Simulation summary

At the GGA-PBE level, As2InTl (space group P4/mmm, #123) shows an energy of formation of 0.1 eV per atom.

At the MACE-MPA-0 (machine-learned potential) level, a two-dimensional crystal of HfNbSe2Te2 shows an energy of formation of -0.8 eV per atom.

At the MACE-MPA-0 (machine-learned potential) level, Mn4S2TeSe (space group P-6m2) (remark: not the ground state) shows an energy of formation of -0.4 eV per atom.

According to GGA-PBEsol, PRuSc (space group P-62m, #189) has an energy of formation of -1.3 eV per atom.

According to GGA-PBEsol, C5Hf4W (space group R-3m, #166) has an energy of formation of -0.8 eV per atom.

At the SevenNet-l3i5 (machine-learned potential) level, anti-NiAs-type NNb shows an energy of formation of -1.1 eV per atom. When NNb (hexagonal) is measured, the formation enthalpy is -56.8 kcal/mol.

According to GGA-PBEsol, NRu2 (space group P42/mnm, #136) has an energy of formation of 0.3 eV per atom.

According to MACE-MPA-0 (machine-learned potential), Hf5N6Zr (space group P4/mmm, #123) has an energy of formation of -1.8 eV per atom.

According to LDA, NiAs-type PV (space group P63/mmc, #194) has an energy of formation of -0.9 eV per atom. Experimentally, PV (P63/mmc) has a formation enthalpy of -255.2 kJ/mol (298 K, relative to red phosphorus).

At the GGA-PBE level, Al2B3N5 (space group C2, #5) (remark: doubtful: it includes the strain energy of another functional's geometry) shows an energy of formation of -1.0 eV per atom.

At the r²SCAN level, F3MgNa (space group Pm-3m, #221) shows an energy of formation of -3.5 eV per atom. When F3MgNa (Pnma) is measured, the formation enthalpy is -1716 kJ/mol (298 K).

According to r²SCAN, ordered Sn1.5Si3.5C (space group P3m1, #156) (remark: doubtful: it includes the strain energy of another functional's geometry) has an energy of formation of 0.8 eV per atom.

At the GGA-PBEsol level, a two-dimensional crystal of ordered As2S0.5Se2.5 shows an energy of formation of -0.1 eV per atom.

According to RPBE, SnSiO4 (space group P-3m1) has an energy of formation of -1.7 eV per atom.

According to r²SCAN, Hf2MoN4Nb (space group P-6m2, #187) has an energy of formation of -1.3 eV per atom.

According to PET-OMat-S (machine-learned potential), LuSe2Tl (space group R-3m, #166) has an energy of formation of -1.4 eV per atom.